Calculated properties

1. CdHgZn3S5 (R3m): PET-OMAD-S (machine-learned potential) shear modulus (Hill average) 24.52 GPa, Young's modulus (Hill average) 65.60 GPa, elastic constant C11 97.12 GPa, elastic constant C12 50.99 GPa, elastic constant C13 46.72 GPa, elastic constant C33 125.7 GPa
2. BaSnS3 (R-3c, rhombohedral): revTPSS formation energy -1.14 eV per atom
3. SrMgAu2In2 (P-3m1, trigonal): OFR2 theoretical band gap 0.00 eV
4. ordered PbSe0.75Te0.25 (C2/m, monoclinic): GGA-PBEsol formation energy -0.49 eV per atom
5. Cs2NaAlBrF5 (I4mm): r²SCAN formation energy -3.08 eV per atom
6. NaRhTe2 (R-3m, rhombohedral): LDA formation energy -0.55 eV per atom
7. SnHfGe2O7 (C2): r²SCAN mean electronic relative permittivity 4.135, long-wavelength refractive index (mean over directions) 2.034
8. InAl3AsSb3 (R3m): SevenNet-0 (machine-learned potential) elastic constant C44 16.04 GPa, Poisson's ratio (Hill average) 0.340, Vickers hardness (empirical estimate) 2.614 GPa, longitudinal speed of sound in a polycrystal 4.037 km/s, transverse speed of sound in a polycrystal 1.987 km/s, elastic Debye temperature 213.5 K
9. CdSnO3 (Cmcm): GGA-PBEsol volume 12.0 Å³ per atom
10. InSnF5 (Immm, orthorhombic), (001) in-plane biaxial strain of -1.5%: BEEF-vdW volume 21.5 Å³ per atom
11. SnPt2S4Se2 (P3m1, trigonal): r2SCAN+rVV10 hole mass (harmonic mean over directions) 1.319 m_e
12. VCoSi (F-43m, cubic): LDA (remark: without LO-TO splitting) highest zone-center phonon 380 cm⁻¹
13. body-centered cubic Mo, (110) in-plane biaxial strain of +0.8%: vdW-DF-cx volume 15.6 Å³ per atom; vs expt.: unstrained Mo (Im-3m): volume 15.57 Å³/atom (diffraction)
14. AuSbSe2 (R-3m, rhombohedral): GGA-PBEsol bulk modulus 84 GPa
15. D03 Fe3Si, ε = -2.4% along [001], all other strain components zero: GGA-PBEsol lowest optical phonon at the zone centre (negative if imaginary) 274.9 cm⁻¹
16. hexagonal CdS, under uniaxial strain of +2% in the [0001] direction: AM05 volume 25.2 Å³ per atom; vs expt.: unstrained CdS (P63mc): volume 25.12 Å³/atom (diffraction)